First-principles data

## AuLaSb$_{2}$ (space group P4/nmm)
r2SCAN results
bulk elastic modulus: 71 GPa

## MoS$_{2}$Se$_{2}$Sn (space group P3m1), +1.6% biaxial strain in the (0001) plane
WC results
density of states N(E) averaged over approximately E$_{F}$ ± 0.2 eV: 0.240 states/eV per atom

## ordered Sn$_{0.375}$Ge$_{0.0625}$Si$_{0.5625}$ (space group R3m)
PET-MAD-S 1.6 (machine-learned potential) results
elastic tensor component C$_{44}$: 26.29 GPa
ν$_{H}$: 0.278
H$_{V}$ (empirical estimate): 4.869 GPa
longitudinal wave speed c$_{L}$ in a polycrystal: 4.990 km/s
speed of sound (shear waves, polycrystal): 2.765 km/s
Θ$_{D}$ (elastic): 311.4 K

## ordered Rb$_{0.5}$K$_{0.5}$CuO$_{2}$ (space group Amm2), +1.6% biaxial strain in the (001) plane, other dimensions held
MACE-MPA-0+D3(BJ) (machine-learned potential) results
remark: doubtful: it relaxed to a cell whose proportions differ from the given one's by over 8%
strain-induced change in total energy: 3.275 meV/atom
average in-plane normal stress (+ tensile, − compressive): 1.754 GPa

## HfWCN (space group P3m1)
PET-OMat-S (machine-learned potential) results
elastic tensor component C$_{44}$: 150.3 GPa
ν$_{H}$: 0.233
longitudinal wave speed c$_{L}$ in a polycrystal: 6.255 km/s
speed of sound (shear waves, polycrystal): 3.689 km/s
Θ$_{D}$ (elastic): 542.4 K

## BiClO$_{2}$Pb (space group Cmcm), -2% biaxial strain in the (100) plane
PBEsol results
strain-induced change in total energy: 6.720 meV/atom
average in-plane normal stress (+ tensile, − compressive): -2.670 GPa

## O$_{4}$TaV (space group Cmmm), +0.5% biaxial strain in the (100) plane
PBE results
calculated electronic band gap: 0.00 eV

## AgAuMg$_{2}$ (space group Fm$\bar{3}$m)
PBE results
remark: without LO-TO splitting
maximum zone-center phonon frequency (no LO-TO splitting): 241 1/cm

## O$_{6}$Pb$_{2}$SnTi (space group Pmm2), +2.4% biaxial strain in the (001) plane, other dimensions held
SevenNet-0 (machine-learned potential) results
strain-induced change in total energy: 13.75 meV/atom
average in-plane normal stress (+ tensile, − compressive): 6.253 GPa

## Al$_{4}$Cu$_{15}$ (space group P4/mmm), +4.5% biaxial strain in the (001) plane
r2SCAN results
remark: doubtful
strain-induced change in total energy: 12.71 meV/atom

## ordered Ge$_{0.25}$Si$_{0.75}$ (space group P3m1)
PBEsol results
electron band mass: 0.23 m_e

## Al$_{2}$BaNb$_{2}$O$_{12}$Pb$_{3}$ (space group I4mm)
SevenNet-0 (machine-learned potential) results
cell volume per atom: 12.8 Å³ per atom

## MgHg3Ge2Se8 (space group C2), -0.8% biaxial strain in the (001) plane
PBE results
cell volume per atom: 27.6 Å³ per atom

## ordered Hf$_{0.75}$Zr$_{0.25}$O$_{2}$ (space group Pmm2)
PBE results
electron band mass: 0.91 m_e

## TaNbN2 (space group C2), -0.5% biaxial strain in the (010) plane
PET-MAD-S 1.6 (machine-learned potential) results
strain-induced change in total energy: 1.058 meV/atom
average in-plane normal stress (+ tensile, − compressive): -2.892 GPa

## FeGe$_{2}$SeTe$_{2}$ (space group P3m1)
LDA results
remark: not the ground state; doubtful
ΔE$_{f}$: 0.04 eV per atom

## BiClNb (space group P3m1)
PBE+D3(BJ) results
density: 8.250 g/cm3
average nearest-neighbor distance: 2.693 angstrom
cell parameter a: 3.235 angstrom
c lattice constant: 7.493 angstrom
avg. NN distance at the Bi site (3 neighbors): 3.059 angstrom

## AsPtSr (space group P6$_{3}$/mmc), -2.4% uniaxial strain along [1-100]
PET-OMat-S (machine-learned potential) results
frequency of the lowest Γ-point optical mode (negative values denote imaginary frequencies): 46.02 1/cm

## Co7Cu3 (space group P3m1)
PET-OMat-S (machine-learned potential) results
bulk elastic modulus: 171 GPa

## AlN (space group F$\bar{4}$3m)
PW91 results
total (electronic + ionic) dielectric constant: 8.5
experiment: AlN (F-43m): static permittivity = 8.07 (film, from the ellipsometric dielectric function)

## ordered YSc$_{0.5}$In$_{0.5}$N$_{2}$ (space group R3m), -3.6% biaxial strain in the (0001) plane
SevenNet-l3i5 (machine-learned potential) results
strain-induced change in total energy: 41.89 meV/atom
average in-plane normal stress (+ tensile, − compressive): -14.25 GPa

## Hf2TiWO8 (space group Pmmm), +2.4% uniaxial strain along [100], other dimensions held
PBEsol results
net magnetic moment μ: 0.10 μB per atom

## ordered In$_{0.6}$Ga$_{0.4}$As$_{0.2}$Sb$_{0.8}$ (space group R3m)
PBE results
cell volume per atom: 32.5 Å³ per atom

## ordered ScIn$_{0.5}$Al$_{0.5}$O$_{3}$ (space group R3), +2% biaxial strain in the (0001) plane
r2SCAN results
electron band mass: 0.50 m_e